First-principles data

hexagonal ordered Ta₀.₄Nb₀.₆N [P6̄m2] / DFT-PBEsol / volume per atom 10.7 Å3/atom
rock-salt PbSe [Fm-3m] / DFT-PBEsol / lattice parameter along the a axis 6.094 angstrom / mass density 8.399 g/cc / mean NN distance 3.047 angstrom; vs measured: a = 6.124 Å (cubic, 299 K), density 8.274 g/cm³ (NaCl type, 300 K)
Ca4Ni6O13 [Fmm2] / PBE+U / volume per atom 15.9 Å3/atom
orthorhombic tin lead oxide (SnPbO₂) [Pmn2₁] / DFT (LDA) / computed band gap Eg 1.40 eV
trigonal gallium aluminum nitride (Ga₂AlN₃) [P3m1] / DFT (LDA) / volume per atom 11.1 Å3/atom
rhombohedral AgSbSSe [R3m] / DFT-PBE (remark: doubtful) / electron effective mass m* 0.60 m_e
orthorhombic hafnium tin oxide (HfSnO₄) [Pmmn] / DFT-PBE / volume per atom 11.7 Å3/atom
tetragonal ordered RbBr₀.₅I₀.₅ [P4/mmm], on the lattice of Cs2BrI / GW (G₀W₀@LDA) / computed smallest valence-to-conduction band gap at the same k-point 5.939 eV
SnGe3 [P63mc], -3% uniaxial strain along [0001] / DFT-PBE / volume per atom 26.4 Å3/atom
orthorhombic bismuth gallium aluminum selenide (Bi₂Ga₂Al₂Se₉) [Pbam] / HSE06@PBE / computed smallest valence-to-conduction band gap at the same k-point 1.325 eV
ZrHf3N4 [C2/m] / DFT-PBEsol / mean density of states in a window of roughly ±0.2 eV centred on EF 0.313 states/eV per atom
Cd4HgTe5 [R3m] / Stillinger-Weber (force field) / C44 16.98 GPa
rhombohedral yttrium lutetium aluminum oxide (YLuAl₂O₆) [R3] / DFT-PBE / electron effective mass m* 0.45 m_e
AgLiTa2S6 [Cmmm] / DFT (r2SCAN) / volume per atom 20.1 Å3/atom
CSi3 [P-4m2] / DFT-PBE / lattice parameter along the a axis 3.440 angstrom / c 5.028 angstrom / mass density 2.687 g/cc / mean NN distance 2.068 angstrom / d_min(Si–first shell) 1.997 angstrom / first-shell Si bond distance (max.) 2.282 angstrom
orthorhombic TiWAl₂ intermetallic [Pmmm] / DFT-PBE / mean density of states in a window of roughly ±0.2 eV centred on EF 0.510 states/eV per atom / mean carrier speed at the Fermi energy 4.182 10⁵ m/s
ZrTiSn2S8, sheet, +4% biaxial strain in its plane / PET-OMAD-S (machine-learned potential) / elastic strain energy 27.55 meV atom⁻¹ / average in-plane stress (tensile positive) 2.701 N/m
trigonal Zr₂Hf₂S₃Se₅ [P3m1], +2% biaxial strain in the (0001) plane / DFT (r2SCAN) / harmonic mean of the directional hole effective masses 0.536 m_e
tetragonal strontium vanadium tin oxide (Sr₃VSnO₇) [I4mm] / PBE+U / maximum atom-resolved spin moment 0.980 Bohr magnetons
trigonal MoTaSe₃Te [P3m1] / PET-OMat-S (machine-learned potential) (remark: doubtful: it includes the strain energy of another functional's geometry) / heat of formation -0.58 eV atom⁻¹
monoclinic hafnium vanadium molybdenum nitride (HfV₂MoN₄) [P2/m], -2.4% biaxial strain in the (001) plane / SevenNet-l3i5 (machine-learned potential) / volume per atom 9.6 Å3/atom
MgSiS₃, two-dimensional (2D) nanosheet / DFT (LDA) / mean density of states in a window of roughly ±0.2 eV centred on EF 0.301 states/eV per atom
theta-TaN [P6̄m2], -2% biaxial strain in the (0001) plane / MACE-MPA-0 (machine-learned potential) / volume per atom 10.6 Å3/atom; vs measured: unstrained TaN (P-6m2): volume 10.78 Å³/atom (diffraction)
alpha-BeCl2 [Ibam] / rev-vdW-DF2 / lowest Γ-point phonon frequency excluding acoustic modes (imaginary reported as negative) 76.75 1/cm
ZrWN2 [P-6], -1% biaxial strain in the (10-10) plane / DFT-PBE / volume per atom 11.7 Å3/atom
monoclinic zirconium tantalum niobium silicide (Zr₂TaNbSi₄) [P2/m], +2% biaxial strain in the (100) plane / DFT (r2SCAN) / volume per atom 18.4 Å3/atom
TiO₂-II / WC / harmonic mean of the directional hole effective masses 1.477 m_e; vs measured: TiO2 (anatase, I41/amd): hole mass 0.8 m_e (298 K)
hexagonal zinc indium scandium oxide (Zn₂InScO₅) [P6₃/mmc] / DFT (r2SCAN) (remark: doubtful: it includes the strain energy of another functional's geometry) / heat of formation -2.26 eV atom⁻¹
Ca6CP2Te [P4/mmm] / MACE-MPA-0 (machine-learned potential) / heat of formation -0.38 eV atom⁻¹
tetragonal lead zirconium titanium oxide (Pb₂ZrTiO₆) [P4mm] / DFT-PBE / volume per atom 14.1 Å3/atom
rhombohedral calcium lanthanum ruthenium oxide (Ca₂LaRuO₆) [R3̄], on the lattice of Sr2LaRuO6 / AM05 / magnetic moment 0.30 μB per atom
cubic copper magnesium phosphide (Cu₃Mg₃P₄) [P4̄3m] / PET-OMAD-S (machine-learned potential) / heat of formation -0.19 eV atom⁻¹